Computed values

## Fe₆CoPdNi₂ in P4mm, ε_[100] = +1.5%, uniaxial
GGA-PBEsol results
mean atomic volume: 11.5 Å³/atom

## HfWTi₃C₅ in R3m, -1.5% isotropic strain within the (0001) plane
PET-OMat-S (machine-learned potential) results
mean atomic volume: 10.5 Å³/atom

## PdCd3 in Pm-3m
GGA-PBEsol results
mean atomic volume: 18.0 Å³/atom

## Ba₃ZrRu₂O₉ in P4/mmm
MACE-MPA-0 (machine-learned potential) results
mean atomic volume: 14.1 Å³/atom
experiment: Ba3ZrRu2O9 (P63/mmc): volume 13.76 Å³/atom (diffraction)

## HfZrN2 in P-6m2, -0.8% uniaxial strain along [1-100]
GGA-PBEsol results
mean atomic volume: 11.5 Å³/atom

## In₃GaTeSe₃ in P3m1, -2.4% isotropic strain within the (0001) plane
PBE+D3(BJ) results
mean atomic volume: 28.4 Å³/atom

## ordered Sn₀.₂₅Si₀.₇₅O₂ in C2, ε_[010] = +1.5%, uniaxial
SevenNet-0 (machine-learned potential) results
mean atomic volume: 16.8 Å³/atom

## Rb₂PbCdI₆ in P4/mmm
AM05 results
mean atomic volume: 47.0 Å³/atom

## GeSi6C in Pm, +1.6% uniaxial strain along [010]
GFN1-xTB (tight binding) results
mean atomic volume: 19.4 Å³/atom

## In₄ScAlN₆ in P3m1, 5 GPa
DFT-LDA results
mean atomic volume: 13.8 Å³/atom

## Ga₂NAs in P3m1, -1% isotropic strain within the (101̄0) plane
GGA-PBE results
mean atomic volume: 17.2 Å³/atom

## O3-sodium chromite, ε_[11̄00] = -3%, uniaxial
MACE-MPA-0+D3(BJ) (machine-learned potential) results
remark: not the ground state
mean atomic volume: 10.4 Å³/atom

## Pb₄C₃Ge in Amm2
GGA-PBEsol results
mean atomic volume: 21.4 Å³/atom

## NbTiSi₂ in Cmmm
GGA-PBE results
mean atomic volume: 15.3 Å³/atom

## ScPbPBr₂ in P6̄m2
rVV10 results
mean atomic volume: 36.0 Å³/atom

## Cd₃ZnS₂Se₂ in R3m, +3% isotropic strain within the (112̄0) plane
PET-OMat-S (machine-learned potential) results
mean atomic volume: 27.3 Å³/atom

## MoGeC2 in P3m1, +3% uniaxial strain along [0001]
GGA-PBEsol results
mean atomic volume: 12.4 Å³/atom

## Sr₂BiTaO₆ in Pmm2, 2 GPa
DFT-LDA results
mean atomic volume: 15.7 Å³/atom

## Ba₃Zr₂TiO₉ in P4/mmm, ε_[110] = -0.5%, uniaxial
r2SCAN meta-GGA results
mean atomic volume: 14.2 Å³/atom

## TlSe-type thallium indium disulfide
DFT-LDA results
mean atomic volume: 23.9 Å³/atom
experiment: TlInS2 (P63/mmc): volume 23.43 Å³/atom (diffraction)

## SnMgO₂ in Cmc2₁, 1 GPa
rev-vdW-DF2 results
mean atomic volume: 13.6 Å³/atom

## NiAs-type molybdenum mononitride, ε_[0001] = -3%, uniaxial
PET-OMAD-S (machine-learned potential) results
mean atomic volume: 9.7 Å³/atom
experiment: unstrained MoN (P63mc): volume 10.01 Å³/atom (diffraction)

## spinel disodium tungstate
PET-MAD-S 1.6 (machine-learned potential) results
mean atomic volume: 13.3 Å³/atom
experiment: volume 13.59 Å³/atom (298 K, diffraction)

## LaScBiAlO₆ in R3, ε_[11̄00] = -3.6%, uniaxial
PET-OMAD-S (machine-learned potential) results
mean atomic volume: 12.9 Å³/atom

## fluorite-type magnesium fluoride in Fm3̄m, 8 GPa
GGA-PBEsol results
mean atomic volume: 9.4 Å³/atom
experiment: MgF2 (P42/mnm) at ambient pressure: volume 10.88 Å³/atom (diffraction)

## LaBi₂ in Cmce
GGA-PBEsol results
mean atomic volume: 31.8 Å³/atom

## Cd₅PbSe₆ in P3̄m1
PBE+D3 results
mean atomic volume: 24.0 Å³/atom

## RhCoAl₂ in P4/mmm
GGA-PBEsol results
mean atomic volume: 12.2 Å³/atom

## Si₃GeSn₂ in Imm2
GGA-PBEsol results
mean atomic volume: 24.9 Å³/atom

## Mg3BiH3 in Pm-3m
PET-MAD-S 1.6 (machine-learned potential) results
mean atomic volume: 21.7 Å³/atom

## InGa₂As₃ in Imm2
DFT-LDA results
mean atomic volume: 23.9 Å³/atom

## rutile hafnia
PET-OMat-S+D3(BJ) (machine-learned potential) results
mean atomic volume: 12.5 Å³/atom
experiment: HfO2 (P21/c): volume 11.53 Å³/atom (diffraction)